Computed values

According to r2SCAN, substitutional Sc on the Ba site (Sc(Ba)) in ordered Ba₀.₅Ca₀.₅O (Pnma) (1 in every 8 substituted) has a net spin moment of the cell of 1 μB and a largest spin moment on one atom of 0.065 μB.
At the r2SCAN+D3(BJ) level, a neutral O vacancy (V(O)) in SrCu₇O₁₂ (Im3̄) (supercell size: 40 atoms) shows a density of states within about 0.4 eV of the Fermi level of 0.422 states/eV per atom.
At the PBEsol level, substitutional Au on the In site (Au(In)) in Ni₃In (P6₃/mmc) (1 in every 6 substituted) shows a substitution energy of 0.88 eV.
According to PBEsol+SOC, the (0001) Ru₃Co surface (P6₃/mmc) (4.2 Å slab) has a density of states within about 0.2 eV of the Fermi level of 1.311 states/eV per atom, a largest spin moment on one atom of 0.782 μB and a largest orbital moment on one atom, in size of 0.046 μB.
At the r2SCAN+D3(BJ) level, an atomically thin sheet of Hf₂ZrSnS₈ (C2/m) (2-layer slab) shows a mean distance to the nearest neighbour of 2.540 Å, a height between the outermost atoms of 8.928 Å and a mean spacing of the layers of 5.926 Å.
According to SevenNet-0 (machine-learned potential), NbMoCo₄ (P3̄m1) has an elastic constant C44 of 26.84 GPa, a Poisson's ratio (Hill average) of 0.412, a longitudinal speed of sound in a polycrystal of 5.357 km/s, a transverse speed of sound in a polycrystal of 2.072 km/s and an elastic Debye temperature of 301.5 K.
According to HISS, the (1 0 0) YZrAs surface (I4/mmm) (6.1 Å slab) has a work function of 3.25 eV.
At the r2SCAN level, substitutional Fe on the Co site (Fe(Co)) in CoPd₃Ni₄ (C2/m) (1 in every 4 substituted) shows a density of states within about 0.4 eV of the Fermi level of 0.973 states/eV per atom, a spin polarisation near the Fermi level of -69.75 %, a net spin moment of the cell of 25.94 μB and a largest spin moment on one atom of 3.317 μB.
At the HSE12s level, Au substituting for Ta (site 1 of 2) in 4Hb-TaSe2 (P63/mmc) (6.25% Au) (remark: doubtful: the cells may differ in a second way, such as a distortion that only some of them made, so their differences needn't come from the stated change) shows a density of states within about 0.4 eV of the Fermi level of 0.432 states/eV per atom.
At the r2SCAN+D4+SOC level, a sheet of InTe (R-3m) (3 layers) shows a computed band gap of 0.99 eV. Measurements on InTe (P63/mmc) find a band gap of 2.1 eV (film, 1 layer, scanning tunnelling spectroscopy).
At the LDA level, Zn substituting for In in H2InAsO5 (P-1) (1 in 4) (remark: doubtful: it includes the strain energy of another functional's geometry) shows a substitution energy of 2.60 eV.
According to PBEsol, substitutional Sn on the Si site (Sn(Si)) in Y₂Pd₅Si₂ (P4/mmm) (1 in every 8 substituted) has a substitution energy of 1.29 eV.
At the r2SCAN level, the (0 0 1) RuPd₂NiGe₂ surface (P4₂/nmc) (19.1 Å slab) shows a density of states within about 0.2 eV of the Fermi level of 0.828 states/eV per atom.
According to HLE17, a neutral Pd-on-P antisite in BaPdP (P-6m2) (24-atom cell) (remark: doubtful) has a density of states within about 0.4 eV of the Fermi level of 0.403 states/eV per atom.
At the HSE03 level, a neutral Pd vacancy (V(Pd)) (site 3 of 3) in Ba₂ScPd₄Sn₃ (P4̄m2) (supercell size: 30 atoms) shows a density of states within about 0.4 eV of the Fermi level of 0.542 states/eV per atom.
At the r2SCAN level, the (112̄0) 4H hexagonal Ag surface (8.6 Å slab) shows a surface energy of 1.02 J/m². In experiments on Ag (Fm-3m), the mean surface energy is 1.14 J/m² (crystal-vapour).
At the HISS+SOC level, the (1 0 0) ZrSnO₄ surface (I4̄m2) (7.9 Å slab) shows an ionization potential of 8.58 eV.
At the r2SCAN level, the (0 1 0) CrPdAs surface (Pnma) (3.8 Å slab) shows a work function of 4.64 eV.
At the PBEsol+DMFT level, FeAl₂ (Fd3̄m) shows a largest lasting moment of a d shell in the paramagnet of 0.319 μB and a largest instantaneous moment of a d shell of 1.691 μB.
At the HSE06 level, a (100) thin film of Ti₂Pd₂Ag (roughly 15 angstroms thick, using the ordered phase's crystallographic axes) (remark: doubtful: the cells may be in different spin or electronic states, so their differences needn't come from the stated change) shows a work function of 3.98 eV.
According to OFR2, Ru substituting for Fe in FeCo4 (P-3m1) (25% Ru) has a density of states within about 0.4 eV of the Fermi level of 0.961 states/eV per atom, a spin polarisation near the Fermi level of -53.81 %, a net spin moment of the cell of 33.74 μB and a largest spin moment on one atom of 2.575 μB.
At the r2SCAN+D3(BJ)+SOC level, Se substituting for P (site 3 of 4) in In5AlP4As2 (Pm) (1 in 16) (remark: doubtful: it includes the strain energy of another functional's geometry) shows a substitution energy of 0.26 eV.
According to r2SCAN+D3(BJ), the (1 0 0) K₂CN₂ surface (C2/m) (8.1 Å slab) has a surface energy of 0.66 J/m².
According to HSEsol, Ba2TiRuO6 (P4/mmm) has a largest spin moment on one atom of 1.119 μB.
At the DD-RSH-CAM level, substitutional Se on the O site (Se(O)) (site 3 of 3) in α-MoO₃ (with 4.17% selenium) (remark: doubtful: the cells may differ in a second way, such as a distortion that only some of them made, so their differences needn't come from the stated change) shows a computed widest gap near the Fermi level of 2.427 eV and a computed gap between filled and empty levels of 2.427 eV. In the lab, undoped MoO3 (Pnma) shows an optical gap of 3.05 eV (direct edge, optical spectra).
At the LDA level, Ti2SbTe2 (R-3m) shows a density of states within about 0.2 eV of the Fermi level of 0.687 states/eV per atom.
At the r2SCAN+D3(BJ) level, a neutral Se vacancy (site 2 of 7) in In7GaSe7S (Pm) (32-atom cell) shows a mean outward shift of the defect site's first shell of neighbours of -0.238 Å and a largest shift of a host atom of 0.506 Å.
According to r2SCAN, substitutional F on the O site (F(O)) in BaPtBiO₆ (P312) (1 in every 18 substituted) has a density of states within about 0.4 eV of the Fermi level of 0.573 states/eV per atom.
At the MS0 level, SrCrF₆ (R3̄m) (remark: doubtful: the run may have ended in a false, metastable or unconverged electronic or spin state) shows a density of states within about 0.2 eV of the Fermi level of 0.562 states/eV per atom and a spin polarisation near the Fermi level of 100 %.
At the HSE12 level, Cs₂Sr₄BiSbO₁₀ (C2/m) (remark: doubtful: it includes the strain energy of another functional's geometry) shows an energy of mixing from CsSr2BiO5 and CsSr2SbO5 in the Immm structure of 0.327 meV/atom.
According to HSE06, a neutral Mg vacancy (V(Mg)) in MgTiPdIn (P4mm) (supercell size: 32 atoms) has a density of states within about 0.4 eV of the Fermi level of 0.500 states/eV per atom.
According to PET-OMat-S (machine-learned potential), ordered LiHf₁.₅Zr₀.₅N₃ (Cm) has a transverse speed of sound in a polycrystal of 2.912 km/s and an elastic Debye temperature of 424.6 K.